Computed values

According to PET-MAD-S 1.6 (machine-learned potential), ordered Ga$_{0.4}$Al$_{0.6}$Sb (space group I$\bar{4}$m2, No. 119) (at 6 GPa) has a volume per atom of 26.6 Å³/atom.

At the rev-vdW-DF2 level, Zr$_2$TiMoS$_8$ (space group P2/m, No. 10) shows a volume per atom of 20.0 Å³/atom.

According to PBEsol, Hf$_4$Sn$_2$SiGeO$_{16}$ (space group P$\bar{4}$m2, No. 115) has a volume per atom of 12.1 Å³/atom.

According to PBE+D3(BJ), CdPTe$_3$ (space group C2/m, No. 12) (+3.6% biaxial strain in the (001) plane) has a volume per atom of 31.3 Å³/atom.

According to MACE-MPA-0 (machine-learned potential), MgCd3Zn4O8 (space group Pm) has a volume per atom of 14.0 Å³/atom.

Experiment gives ZnSe (P63mc) a volume of 22.39 Å³/atom (diffraction). According to PBE+D3(BJ), wurtzite ZnSe (space group P63mc) has a volume per atom of 22.6 Å³/atom.

According to CHGNet 0.3.0 (machine-learned potential), BiAsPI (space group P3m1, No. 156) (at 2 GPa) has a volume per atom of 27.7 Å³/atom.

According to PET-MAD-S 1.6 (machine-learned potential), Mg$_2$CdHg$_2$Te$_5$ (space group I$\bar{4}$m2, No. 119) (+1.5% biaxial strain in the (110) plane) has a volume per atom of 35.0 Å³/atom.

As measured, LiNbO3 (R-3c) at ambient pressure has a volume of 10.29 Å³/atom (diffraction). At the PET-OMat-S (machine-learned potential) level, paraelectric LiNbO3 (space group R-3c) (at 4.5 GPa) shows a volume per atom of 10.7 Å³/atom.

At the PBEsol level, Sr$_2$ZrGeO$_6$ (space group Fm$\bar{3}$m, No. 225) shows a volume per atom of 12.4 Å³/atom.

According to PBE, WVO$_4$ (space group P2/c, No. 13) has a volume per atom of 11.0 Å³/atom.

As measured, Zr3Ni3Sb4 (I-43d) at ambient pressure has a volume of 18.60 Å³/atom (295 K, diffraction). At the PBEsol level, Zr$_3$Ni$_3$Sb$_4$ (space group I$\bar{4}$3d, No. 220) (at 5 GPa) shows a volume per atom of 17.7 Å³/atom.

Experimentally, HfCo (Pm-3m) at ambient pressure has a volume of 15.84 Å³/atom (diffraction). According to MS2, B2 HfCo (at 4 GPa) (remark: not the ground state) has a volume per atom of 15.2 Å³/atom.

As measured, Rh (Fm-3m) at ambient pressure has a volume of 13.75 Å³/atom (diffraction). According to PBEsol, hcp Rh (space group P6$_3$/mmc, No. 194) (at 3 GPa) has a volume per atom of 13.4 Å³/atom.

Experimentally, unstrained SiO2 (P6222) has a volume of 13.23 Å³/atom (diffraction). According to PBEsol, high quartz (SiO$_2$) (-0.8% biaxial strain in the (0001) plane) has a volume per atom of 13.7 Å³/atom.

At the PBEsol level, IrRuNi$_2$Si$_4$ (space group Pm, No. 6) shows a volume per atom of 12.8 Å³/atom.

At the PBE level, PdNi$_3$ (space group Cmmm, No. 65) (-1% uniaxial strain along [001]) shows a volume per atom of 12.1 Å³/atom.

At the vdW-DF level, WReSe$_3$Te (space group P3m1, No. 156) (at 6 GPa) shows a volume per atom of 21.8 Å³/atom.

According to vdW-DF-cx, Cu3AsS3 (space group R3c) has a volume per atom of 17.3 Å³/atom.

According to PBEsol, FePtNi (space group P3m1) (+2% biaxial strain in the (0001) plane) has a volume per atom of 12.9 Å³/atom.

At the PET-OMat-S+D3(BJ) (machine-learned potential) level, WMo$_3$S$_5$Se$_3$ (space group Pm, No. 6) shows a volume per atom of 18.4 Å³/atom.

At the r2SCAN level, ZrTiMo$_2$Si$_8$ (space group Pm, No. 6) shows a volume per atom of 14.8 Å³/atom.

According to PBE, Fe4NdAs12 (space group Im-3, #204) has a volume per atom of 17.1 Å³/atom.

At the PET-OMat-S (machine-learned potential) level, FePtAs (space group P-62m) (-1.2% biaxial strain in the (0001) plane) shows a volume per atom of 14.7 Å³/atom.